Simulation summary

Formula	Symmetry	System	Functional	Remark	Result	experiment
SnSiGe2	#25	-1% biaxial strain in the (010) plane	PBEsol	-	energy relative to the unstrained cell 2.352 meV/atom; mean in-plane stress, positive in tension -1.413 GPa	-
Nb4TaN5	#166	-	LDA	-	formation energy -1.40 eV/atom	-
RbCdF3	Pm-3m	-0.75% biaxial strain in the (110) plane	WC	-	energy relative to the unstrained cell 0.567 meV/atom; mean in-plane stress, positive in tension -0.720 GPa	-
Mn3WO6	#146	-	PBEsol	-	volume 11.0 Å³/atom	Mn3WO6 (R-3): volume = 11.96 Å³/atom (diffraction)
TaWSe2Te2	P3m1	-0.75% biaxial strain in the (0001) plane	LDA	doubtful	density of states within about 0.4 eV of the Fermi level 0.480 states/eV per atom	-
sodium ferrate	#63	-0.8% biaxial strain in the (001) plane	PET-OMat-S (machine-learned potential)	-	volume 14.0 Å³/atom	-
BaHfFe2Si2	P4mm	+1.6% biaxial strain in the (100) plane	PBE	-	density of states within about 0.2 eV of the Fermi level 0.782 states/eV per atom; energy relative to the unstrained cell 3.982 meV/atom; mean in-plane stress, positive in tension 1.950 GPa	-
LiLaTi2O6	P4/mmm	-	r²SCAN	doubtful	electron effective mass 0.66 m_e	-
hydrogen fluoride	#36	-	rev-vdW-DF2	doubtful	mean distance to the nearest neighbour 1.050 Å; lattice constant a 5.246 Å; lattice constant b 3.419 Å; lattice constant c 3.983 Å; mean distance from the F site to its first shell of neighbours 1.050 Å	-
W5GeSi9	#44	-	PBE	-	density of states within about 0.4 eV of the Fermi level 0.142 states/eV per atom	-
1T-HfS2	P-3m1	+1.5% shear strain between [1-100] and [0001]	rSCAN	-	calculated smallest direct gap 2.100 eV	-
V2S3O10	#15	-	r²SCAN	-	largest spin moment on one atom 1.880 μB	-
FeMoAs2	#31	-4.5% biaxial strain in the (100) plane	PBE	-	density of states within about 0.2 eV of the Fermi level 0.616 states/eV per atom; spin polarisation near the Fermi level -57.14 %; largest spin moment on one atom 1.777 μB; energy relative to the unstrained cell 49.83 meV/atom; mean in-plane stress, positive in tension -9.687 GPa	-
HZO	#115	+0.8% biaxial strain in the (001) plane	PBE	-	calculated band gap 4.10 eV	-
double perovskite cesium silver antimony bromide	-	-	r²SCAN	-	volume 35.4 Å³/atom	-
sodium selenate	#70	+1.6% uniaxial strain along [001]	PBE	-	volume 14.7 Å³/atom	unstrained Na2SeO4 (Fddd): volume = 13.94 Å³/atom (diffraction)
TaNb2WO8	#2	-3% uniaxial strain along [010]	PET-OMat-S (machine-learned potential)	-	volume 12.2 Å³/atom	-
SbBN2	P3m1	on the lattice of AlBN2	PBEsol	-	mean distance to the nearest neighbour 1.595 Å; mean distance from the Sb site to its 4 nearest neighbours 1.987 Å	-
SnGe	#156	-	HSE06	-	calculated band gap 0.00 eV	-
Cd4CoO5	#12	-	r²SCAN	-	largest spin moment on one atom 2.690 μB	-
GeHfO4	Cmmm	-	WC	-	hole mass (harmonic mean over directions) 1.681 m_e	-
alpha-Si3N4	P31c	-	TPSS	-	calculated band gap 4.72 eV	optical gap = 5.6 eV (powder, diffuse reflectance edge)
AgGaSeS	#24	-	PET-OMat-S+D3(BJ) (machine-learned potential)	-	formation energy -0.48 eV/atom	-
titanium dioxide	#62	-	SevenNet-0 (machine-learned potential)	-	volume 17.1 Å³/atom	TiO2 (P42/mnm): volume = 10.39 Å³/atom (diffraction)